## CuCoPtNi (Pmmm, #47)
PET-OMat-S (machine-learned potential) results
shear modulus (VRH average): 73.68 GPa
VRH Young's modulus: 193.4 GPa
νH: 0.312
longitudinal sound speed in the polycrystalline material: 4.634 km s⁻¹
aggregate shear-wave velocity VS: 2.421 km s⁻¹
ΘD (elastic): 348.1 K

## HfVSe4 (Pc, #7), under biaxial strain of +1.5% in the (001) plane
PBEsol results
average volume per atom: 21.8 A^3/atom

## PtSi (P63mc, #186)
PBEsol results
compression modulus: 107 GPa

## CaSO4 (F-43m, #216), uniaxially strained by -1% along [111]
r2SCAN results
electron effective mass: 0.71 m_e

## Se (Pmma, #51), under biaxial strain of +2.4% in the (100) plane
vdW-DF2 results
remark: doubtful
average band velocity magnitude at EF: 8.622 10⁵ m/s

## Al3PAs2 (P3m1, #156)
revPBE results
remark: without LO-TO splitting
highest optical phonon frequency at Γ: 420 cm^-1

## K2La2Sb2O (Imm2, #44)
PBE results
lattice parameter along the a axis: 4.943 Å
length of lattice vector b: 4.970 Å
c-axis lattice parameter: 17.66 Å
theoretical density: 4.711 g/cc
average nearest-neighbor distance ⟨dNN⟩: 2.817 Å

## SnGe5 (Imm2), +0.8% biaxial strain in the (100) plane
PBEsol results
average volume per atom: 25.0 A^3/atom

## Pr2Co15Al2 (R-3m)
PBE results
formation energy from the elements: -0.11 eV/atom

## La2NiSiS6 (P4/mmm)
PBEsol results
average volume per atom: 18.5 A^3/atom

## Cs2AuMnCl6 (P-3m1, #164), P = 8 GPa
HSEsol results
maximum site-projected spin moment: 4.359 Bohr magnetons

## CdMnTe2 (Cm, #8), uniaxially strained by +3.6% along [010]
r2SCAN results
total magnetic moment per atom: 0.00 μ_B/atom

## RbAgCuBr4 (P42/mmc, #131), under biaxial strain of -1% in the (100) plane
RPBE results
remark: doubtful
mean density of states in a window of roughly ±0.4 eV centred on EF: 0.305 states/eV per atom

## cubic BaZrO3
SevenNet-l3i5 (machine-learned potential) results
average volume per atom: 15.4 A^3/atom
measured: volume = 14.73 Å³/atom (diffraction)

## TiTa2Nb3N6 (P3m1), -1.6% biaxial strain in the (0001) plane
r2SCAN results
mean density of states in a window of roughly ±0.4 eV centred on EF: 0.271 states/eV per atom
total energy per atom referenced to zero strain: 13.90 meV atom⁻¹
half-trace of the in-plane stress tensor (compression negative): -13.08 GPa

## Ir3Si (Pm-3m), on the lattice of Ni3Si
PBE results
compression modulus: 944 GPa

## KLiTa2O6 (R32)
HSE06@PBE results
theoretical Eg: 4.38 eV

## ScInGa2O6 (P-3m1, #164)
SevenNet-0 (machine-learned potential) results
C44: 86.82 GPa
νH: 0.316
longitudinal sound speed in the polycrystalline material: 6.825 km s⁻¹
aggregate shear-wave velocity VS: 3.538 km s⁻¹
ΘD (elastic): 519.9 K

## Bi2O3 (P-3m1, #164)
HSE06@PBE results
theoretical Eg: 2.06 eV
measured: Bi2O3 (α): band gap = 2.85 eV (indirect)

## Ti3VSi4 (Pmmm, #47), under biaxial strain of -3% in the (010) plane
WC results
mean density of states in a window of roughly ±0.2 eV centred on EF: 0.643 states/eV per atom

## CaGa2Si2O8 (P-3c1, #165)
PBE results
average volume per atom: 13.8 A^3/atom

## CoV2 (Fm-3m, #225)
TPSS results
average volume per atom: 13.9 A^3/atom

## MoSSe (P-6m2, #187), [1-100] axis strained by -2.4%, remaining dimensions unchanged
LDA results
remark: without LO-TO splitting
highest optical phonon frequency at Γ: 470 cm^-1
measured: MoSSe (Janus 2H-type monolayer, P3m1): highest zone-centre phonon = 441 cm⁻¹ (monolayer, 298 K, Raman)

## ordered AlSe0.25S0.75 (P3m1, #156)
PBE+D3(BJ) results
C13: 9.79 GPa
C33: 38.78 GPa
C44: 9.07 GPa
νH: 0.249

## ordered Cd0.5Zn0.5Te (R3m, #160)
PBEsol results
average volume per atom: 31.1 A^3/atom

## ordered GeS0.5Te0.5 (Pm, #6), +3% shear, axes [001] and [010]
PBEsol results
softest optical mode frequency at q = 0 (negative if unstable): 57.61 cm^-1

## CsI (Fm-3m, #225), under biaxial strain of -3% in the (001) plane
LAK results
remark: without LO-TO splitting
highest optical phonon frequency at Γ: 86 cm^-1
measured: unstrained CsI (Pm-3m): highest zone-centre phonon = 63.7 cm⁻¹ (give or take 1.7)

## antifluorite Be2Si, under biaxial strain of -1% in the (001) plane
PBEsol results
mean density of states in a window of roughly ±0.2 eV centred on EF: 0.136 states/eV per atom
total energy per atom referenced to zero strain: 1.092 meV atom⁻¹
half-trace of the in-plane stress tensor (compression negative): -1.368 GPa

## rock-salt SnSe (Fm-3m, #225)
PBE results
theoretical density: 5.926 g/cc
average nearest-neighbor distance ⟨dNN⟩: 3.026 Å
lattice parameter along the a axis: 6.051 Å
mean distance d_avg of the 6 nearest atoms from the Sn site: 3.026 Å
measured: a = 6.02 Å (cF8); SnSe (orthorhombic distorted rock salt, Pnma): density = 6.18 g/cm³ (300 K)

## rock-salt InSe
PET-OMat-S (machine-learned potential) results
remark: without LO-TO splitting
highest optical phonon frequency at Γ: 86 cm^-1
measured: InSe (γ (3R), R3m): highest zone-centre phonon = 225 cm⁻¹ (single crystal, A1 nonpolar mode, Raman scattering)

## wurtzite ZnO (P63mc, #186)
LDA results
compression modulus: 162 GPa
measured: bulk modulus = 142.6 GPa (wurtzite)

## GdLaPd4 (F-43m, #216), under biaxial strain of +2% in the (001) plane
PET-OMat-S (machine-learned potential) results
total energy per atom referenced to zero strain: 5.166 meV atom⁻¹
half-trace of the in-plane stress tensor (compression negative): 2.016 GPa